With evGW0@r2SCAN, we obtain for ZrAuIn (F-43m) a calculated direct gap E$_{g}$,dir of 1.010 eV.
In the lab, TiO2 (Pbca) shows a band gap of 3.2 eV (brookite). With WC, we obtain for brookite TiO2 (Pbca) a calculated direct gap E$_{g}$,dir of 2.319 eV.
With r²SCAN, we obtain for orthorhombic ordered In$_{0.2}$Al$_{0.8}$Sb$_{0.2}$As$_{0.8}$ (#44) ((001) in-plane biaxial strain of +1.5%, no out-of-plane cell relaxation) a calculated direct gap E$_{g}$,dir of 1.260 eV.
As measured, unstrained CdS (greenockite, P63mc) has a band gap of 2.4 eV. With PBE0, we obtain for rock-salt cadmium sulphide (+1% uniaxial deformation along [111], cell otherwise fixed) a calculated direct gap E$_{g}$,dir of 3.104 eV.
With HSE, we obtain for trigonal Zn$_{3}$Cd$_{3}$S$_{2}$Se$_{4}$ (#156) (uniaxial [1-100] strain of +1.6%) a calculated direct gap E$_{g}$,dir of 1.744 eV, a strain energy per atom of 1.158 meV atom⁻¹ and a uniaxial stress (tension positive) of 0.936 GPa.
Calculations on monoclinic Zn$_{4}$Mg$_{2}$S$_{2}$TeSe$_{3}$ (#5) with r²SCAN yield a calculated direct gap E$_{g}$,dir of 2.053 eV.
With HSE, we obtain for monoclinic CdPbSrO$_{2}$ICl (#8) (same cell size and shape as CaPbCdO$_{2}$ICl) a calculated direct gap E$_{g}$,dir of 3.987 eV.
With B3PW91, we obtain for tetragonal AlGa$_{2}$P$_{2}$As (#119) (at a pressure of 1 GPa) a calculated direct gap E$_{g}$,dir of 2.666 eV.
Calculations on Cd4SnGeO8 (C2/m) (+0.5% biaxial strain in the (010) plane) with TASK yield a calculated direct gap E$_{g}$,dir of 1.691 eV.
With HSE, we obtain for monoclinic ordered In$_{0.75}$Ga$_{0.25}$As$_{0.75}$Sb$_{0.25}$ (#6) (same cell size and shape as In$_{3}$GaP$_{3}$Sb) a calculated direct gap E$_{g}$,dir of 0.188 eV.
In the lab, Mg0.25Zn0.75O (alloy, P63mc) shows a band gap of 3.83 eV (film, optical absorption). Calculations on tetragonal ordered Mg$_{0.25}$Zn$_{0.75}$O (#115) with HSE yield a calculated direct gap E$_{g}$,dir of 2.925 eV.
With r²SCAN, we obtain for orthorhombic GaMgNO (#29) a calculated direct gap E$_{g}$,dir of 2.646 eV.
Calculations on tetragonal Al$_{2}$B$_{3}$N$_{5}$ (#119) (at a pressure of 4 GPa) with r²SCAN yield a calculated direct gap E$_{g}$,dir of 3.884 eV.
Calculations on orthorhombic PtNa$_{2}$S$_{2}$ (#71) with HSE12s+SOC yield a calculated direct gap E$_{g}$,dir of 2.751 eV and a harmonic mean of the directional hole effective masses of 1.060 m0.
With PBE0, we obtain for orthorhombic Ge$_{2}$SiN$_{4}$ (#74) a calculated direct gap E$_{g}$,dir of 4.448 eV.
With HSE, we obtain for In2B2AsP3 (Pm) a calculated direct gap E$_{g}$,dir of 0.790 eV.
Calculations on orthorhombic ordered CdS$_{0.6}$Te$_{0.4}$ (#44) with HSEsol yield a calculated direct gap E$_{g}$,dir of 0.984 eV.
Calculations on monoclinic Cd4Mg2TeSSe4 (#12) (under biaxial strain of -2.25% in the (001) plane) with LAK yield a calculated direct gap E$_{g}$,dir of 0.434 eV.
Calculations on monoclinic Tl$_{2}$CaI$_{4}$ (#12) (at a pressure of 2 GPa) with HSE yield a calculated direct gap E$_{g}$,dir of 3.529 eV.
Calculations on monoclinic Al$_{3}$GaN$_{3}$P (#8) with HISS yield a calculated direct gap E$_{g}$,dir of 1.332 eV.
Experimentally, unstrained Cd2ZnSe3 (alloy, P63mc) has a band gap of 1.99 eV (295 K, photoluminescence). With DFT-LDA, we obtain for trigonal Cd$_{2}$ZnSe$_{3}$ (#156) (uniaxial [0001] strain of -3%) a calculated direct gap E$_{g}$,dir of 0.443 eV.
Calculations on trigonal SnPb$_{2}$SSe$_{2}$ (#164) (-2% isotropic strain within the (10-10) plane) with BEEF-vdW (remark: doubtful: the gap is so narrow that the bands may be crossed or inverted) yield a calculated direct gap E$_{g}$,dir of 0.239 eV.
Calculations on orthorhombic LaIBr$_{2}$ (#36) (uniaxial [100] strain of -1%) with PBEsol+D3(BJ) yield a calculated direct gap E$_{g}$,dir of 2.615 eV.
With DFT-LDA, we obtain for trigonal BiTiLaO$_{6}$ (#149) a calculated direct gap E$_{g}$,dir of 2.053 eV.
Calculations on trigonal LiCsTeCl$_{6}$ (#149) (at a pressure of 2 GPa) with DFT-LDA yield a calculated direct gap E$_{g}$,dir of 2.920 eV.
Calculations on orthorhombic TaSr$_{3}$N$_{3}$ (#63) with HSE12s yield a calculated direct gap E$_{g}$,dir of 1.669 eV.
Calculations on orthorhombic BeCdSSe (#31) (+0.8% isotropic strain within the (001) plane) with DD-r2SCANH yield a calculated direct gap E$_{g}$,dir of 3.516 eV.
Calculations on Pb5S3Se2 (R-3m) (-1.5% uniaxial strain along [0001]) with optB88-vdW yield a calculated direct gap E$_{g}$,dir of 0.499 eV.
Calculations on orthorhombic dipotassium oxide (K$_{2}$O) (#62) with HSE yield a calculated direct gap E$_{g}$,dir of 3.691 eV.
Calculations on rhombohedral ordered Mg$_{0.5}$Cd$_{0.25}$Zn$_{0.25}$O (#160) (uniaxial [0001] strain of +1%) with HSE yield a calculated direct gap E$_{g}$,dir of 3.003 eV.
With r2SCAN+SOC, we obtain for rhombohedral ordered AlP$_{0.4}$As$_{0.2}$Sb$_{0.4}$ (#160) a calculated direct gap E$_{g}$,dir of 0.711 eV.
In experiments on unstrained PbO (P4/nmm), the smallest direct gap is 2.84 eV (300 K, optical absorption). Calculations on β-lead monoxide (+1% isotropic strain within the (100) plane) with GLLB-SC yield a calculated direct gap E$_{g}$,dir of 4.114 eV.